Calculated properties

Mg2O8P2Sr (R-3), on the lattice of SrMg2As2O8 / HSE06 / computed smallest direct gap 6.729 eV
MnSe4TiV (Cm), spins up-down-up-down / r2SCAN / net magnetic moment 0.00 μB per atom
AsBrCl2Mn3 (Pm), -0.5% biaxial strain in the (010) plane / r2SCAN / density of states within about 0.2 eV of the Fermi level 0.501 states/eV per atom / spin polarisation near the Fermi level -80.89 % / largest spin moment on one atom 4.456 μB
sodium pyrosilicate (P2/c) / G0W0+BSE / binding energy of the lowest direct exciton 1.129 eV / refractive index at 589 nm with excitons 1.586 [measured: Na6Si2O7 (phase not stated): refractive index 1.529 (at 589 nm, greatest principal value)]
Mg4S4SeZn (R3m) / SevenNet-0 (machine-learned potential) / shear modulus (Hill average) 22.51 GPa / Young's modulus (Hill average) 59.22 GPa / elastic constant C11 89.71 GPa / elastic constant C12 38.12 GPa / elastic constant C13 32.56 GPa / elastic constant C33 95.74 GPa
Pt7Y (Fm-3m) / HSE06 / computed band gap 0.00 eV
boron nitride (R3m) / MACE-MPA-0 (machine-learned potential) / volume 5.9 Å³ per atom [measured: BN (F-43m): volume 5.91 Å³/atom (diffraction)]
AlCuNiRh (Pmmm) / r2SCAN / formation energy -0.48 eV per atom
AsHLi2S4 (P1) / r2SCAN+D3(BJ) (remark: doubtful: it includes the strain energy of another functional's geometry) / formation energy -0.70 eV per atom
Ag3Au2In2Ni (Amm2), on the lattice of Au2Cu3NiIn2 / MS-B86bl / density of states within about 0.2 eV of the Fermi level 0.326 states/eV per atom
Cr3Ir (Pm-3n), at 5 GPa / rMS-RPBEl / volume 11.9 Å³ per atom [measured: Cr3Ir (Pm-3n) at ambient pressure: volume 12.85 Å³/atom (diffraction)]
PbCdSe2 (P3m1), at 6 GPa / r2SCAN / hole mass (harmonic mean over directions) 0.758 m_e
Al2NbTi3 (P4/mmm) / LDA / formation energy -0.28 eV per atom
Hf2Mg2Sc (I4/mmm) / PET-OMat-S (machine-learned potential) (remark: without LO-TO splitting) / highest zone-center phonon frequency 262 cm⁻¹
silver indium selenide (Fd-3m) / PET-MAD-S 1.6 (machine-learned potential) / volume 22.4 Å³ per atom [measured: AgInSe2 (I-42d): volume 27.00 Å³/atom (diffraction)]
Zr4TiO5 (C2/m) / LDA+U / density of states within about 0.2 eV of the Fermi level 0.269 states/eV per atom
As4Hf2Pd (P-4m2), +0.75% shear strain between [110] and [001] / r2SCAN / density of states within about 0.2 eV of the Fermi level 0.342 states/eV per atom / energy relative to the unstrained cell 0.193 meV/atom / shear stress 0.446 GPa
MgOSc2Ti (P4/mmm) / PBEsol / density of states within about 0.2 eV of the Fermi level 0.696 states/eV per atom
AlAs3Ga2 (F222) / r2SCAN-L / density of states within about 0.2 eV of the Fermi level 0.347 states/eV per atom
PbTe4Zn3 (I-42m) / PBEsol (remark: without LO-TO splitting) / highest zone-center phonon frequency 187 cm⁻¹
ScInGaAlAs4 (Pm), at 2 GPa / GLLB-SC / mean electron effective mass 0.12 electron masses
ordered Ni3Si0.5Ge0.5 (R-3m) / MACE-MPA-0 (machine-learned potential) / volume 11.1 Å³ per atom
MgCd3Zn2Se6 (P3m1) / PBEsol / mean electron effective mass 0.09 electron masses
CoIn3Ir2 (P-3m1), on the lattice of CoNi2In3 / LDA / density of states within about 0.2 eV of the Fermi level 0.549 states/eV per atom / spin polarisation near the Fermi level 27.63 % / largest spin moment on one atom 0.395 μB
C14H4S12 (P-1), -1.2% biaxial strain in the (010) plane / HSE06+D3(BJ) / mean electron effective mass 2.40 electron masses
CoIn3Pd4 (P2/m) / r2SCAN / net magnetic moment 0.00 μB per atom
MoO6Pb2Zn (I4/m) / r2SCAN / density 8.781 g/cm³ / mean distance to the nearest neighbour 2.078 Å / lattice constant a 5.593 Å / lattice constant c 8.120 Å / mean distance from the Mo site to its 6 nearest neighbours 1.926 Å
Cu5SrTe6 (C2/m) / PET-MAD-S 1.6 (machine-learned potential) / formation energy -0.28 eV per atom
lutetium niobate (I41/amd) / N12 / volume 13.8 Å³ per atom
Ba2CuPt (Amm2) / r2SCAN / formation energy -0.47 eV per atom
La4Ni3O10Pt (P-1) / HSE06 / computed band gap 2.84 eV
Cl3CsGa (Pm-3m) / PBEsol / volume 26.5 Å³ per atom